First-principles data

With DFT (r2SCAN), we obtain for Ga2Pt5Ni (space group Pbam, orthorhombic) a mean atomic volume of 14.4 Å³/atom.

With r2SCAN+rVV10, we obtain for Rb3Ag2PuCl9 (space group C2/m) a mean atomic volume of 28.9 Å³/atom.

Calculations on GaLaCa2O (space group P4/mmm, tetragonal) with DFT (r2SCAN) yield a mean atomic volume of 23.0 Å³/atom.

Calculations on Pu2PbKCl8 (space group P2/m, monoclinic) with r2SCAN+U yield a mean atomic volume of 32.7 Å³/atom.

With DFT (r2SCAN), we obtain for SnPt6Ca2B (space group R-3m, rhombohedral) a mean atomic volume of 18.6 Å³/atom.

Calculations on Pb5Ge3O11 (lead germanate) (space group P3, trigonal) with DFT (r2SCAN) yield a mean atomic volume of 17.2 Å³/atom. Measurements on it find a volume of 16.76 Å³/atom (diffraction).

Calculations on KBSe4 (space group C2/c, monoclinic) with r2SCAN+rVV10 yield a mean atomic volume of 27.4 Å³/atom.

Calculations on Mo2UO8 (space group Pban, orthorhombic) with r2SCAN+U yield a mean atomic volume of 13.9 Å³/atom. In experiments on Mo2UO8 (Pbca), the volume is 15.85 Å³/atom (diffraction).

With r2SCAN+U, we obtain for FeMg3Si2O8 (space group Pmc21, orthorhombic) a mean atomic volume of 10.5 Å³/atom.

With DFT (r2SCAN), we obtain for AcMnO2S (space group Cmcm) a mean atomic volume of 18.4 Å³/atom.

Calculations on BaInAl (space group C2/m) with DFT (r2SCAN) yield a mean atomic volume of 29.9 Å³/atom.

With DFT (r2SCAN), we obtain for Ti3S (space group Cmcm) a mean atomic volume of 15.0 Å³/atom.

Calculations on Co4YSb2 (space group P42/mnm, tetragonal) with DFT (r2SCAN) yield a mean atomic volume of 16.6 Å³/atom.

With DFT (r2SCAN), we obtain for Pd3La2 (space group Cmce, orthorhombic) a mean atomic volume of 22.7 Å³/atom.

Calculations on Os3Sc2Pa (space group P-3m1, trigonal) with DFT (r2SCAN) yield a mean atomic volume of 17.9 Å³/atom.

With r2SCAN+rVV10, we obtain for Cs4BaU3S12 (space group Im-3m) a mean atomic volume of 30.2 Å³/atom.